When SrPt2Cd4 (P42/mnm) is calculated with r2SCAN, the a-axis length is 8.315 Å and the c-axis length is 4.447 Å. When SrPt2Cd4 (P42/mnm) is measured, a = 8.235, c = 4.482 Å (293 K, diffraction).
When wurtzite Al0.67Sc0.33N with 16.7% La on the cation sublattice (stress-free, one quasi-random Al24Sc16La8N48 cell) is calculated with r2SCAN+rVV10 (remark: not checked against measurements), the a-axis lattice parameter is 3.417 Å and the unit-cell parameter c is 5.159 Å.
When polar orthorhombic (Pca21) ZrO2 with K on 6.25% of the cation sites and compensating vacancies on 4.69% of the O sites (stress-free, one quasi-random Zr30K2O61 cell) is calculated with r2SCAN+rVV10 (remark: not checked against measurements; a more distorted form of the stress-free polar phase is lower), the a-axis lattice parameter is 5.288 Å, the b-axis lattice parameter is 5.047 Å and the unit-cell parameter c is 5.140 Å.
We ran r2SCAN+rVV10 on planar-constrained hexagonal h-GaN with 12.5% of the cations replaced by Sc (stress-free, one quasi-random Ga42Sc6N48 cell) and found that its a-axis lattice parameter is 3.358 Å and its unit-cell parameter c is 4.629 Å.
When Nb2SnC MAX phase (P63/mmc) is calculated with PBEsol, the a-axis length is 3.2301 Å and the c-axis length is 13.7607 Å. In the lab, it shows a = 3.24, c = 13.8 Å (MAX phase).
We ran r2SCAN+rVV10 on a coherent, periodic (111) multilayer of perovskite-phase SrTiO3 and LaAlO3 (2 and 2 cation planes in turn, stress-free, space group R3, pseudocubic axes a ≤ b ≤ c) (remark: not checked against measurements; functionals give different space groups) and found that its cell length a is 3.839 Å, its unit cell parameter b is 3.839 Å, its c-axis length is 3.839 Å, its formula-unit volume is 56.59 Å^3 and its average cation–anion–cation bond angle between linked octahedra is 170.5 deg.
When Y3Cu4Si4 (#71) (axes a < b < c) is calculated with r2SCAN, the a-axis length is 4.128 Å, the unit-cell parameter b is 6.526 Å and the c-axis length is 13.662 Å.
When Pca2₁ Hf0.5Zr0.5O2 with 6.25% Ge on the cation sites ((111) film at 0% biaxial strain, one quasi-random Hf15Zr15Ge2O64 cell) is calculated with r2SCAN (remark: not checked against measurements), the a-axis lattice parameter is 5.309 Å, the b-axis lattice parameter is 5.021 Å and the unit-cell parameter c is 5.059 Å.
We ran r2SCAN on planar-constrained hexagonal h-Al0.67Sc0.33N with 2.08% of the cations replaced by In (stress-free, one quasi-random Al31Sc16InN48 cell) (remark: not checked against measurements) and found that its a-axis lattice parameter is 3.443 Å and its unit-cell parameter c is 4.300 Å.
We ran r2SCAN on planar-constrained hexagonal h-GaN with 8.33% of the cations replaced by B (clamped to the wurtzite phase's (0001) plane at +1% biaxial strain, one quasi-random Ga44B4N48 cell) (remark: not checked against measurements) and found that its a-axis lattice parameter is 3.163 Å and its unit-cell parameter c is 5.155 Å.
When wurtzite-type AlN with strontium substituted on 12.5% and titanium on 12.5% of the cation sites (stress-free, one quasi-random Al36Sr6Ti6N48 cell) is calculated with HSE06 (remark: not checked against measurements), the a-axis lattice parameter is 3.239 Å and the unit-cell parameter c is 5.117 Å.
When rock-salt AlN doped with 16.7 at.% Cr (cation basis) (stress-free, one quasi-random Al40Cr8N48 cell) is calculated with r2SCAN+rVV10 (remark: not checked against measurements; an electronic state is unsure), the a-axis lattice parameter is 4.059 Å.
We ran r2SCAN on planar-constrained hexagonal h-AlN with 8.33% of the cations replaced by In (clamped to the wurtzite phase's (0001) plane at +1% biaxial strain, one quasi-random Al44In4N48 cell) (remark: not checked against measurements) and found that its a-axis lattice parameter is 3.174 Å and its unit-cell parameter c is 4.480 Å.
When hexagonal WC (P-6m2) is calculated with RPBE, the a-axis length is 2.934 Å and the c-axis length is 2.857 Å. In the lab, WC (P-6m2) shows a = 2.906, c = 2.839 Å (δ-WC, hexagonal, 298 K).
When HfO2 (polar orthorhombic Pca2₁) doped with Sm on 12.5% of the cation sublattice and charge-balanced by vacancies on 3.12% of O sites (stress-free, one quasi-random Hf28Sm4O62 cell) is calculated with PBEsol (remark: not checked against measurements), the a-axis lattice parameter is 5.258 Å, the b-axis lattice parameter is 5.069 Å and the unit-cell parameter c is 5.123 Å.
When Li2CuSn (F-43m) is calculated with r2SCAN, the a-axis length is 6.258 Å. In experiments on it, a = 6.279 Å (powder X-ray diffraction).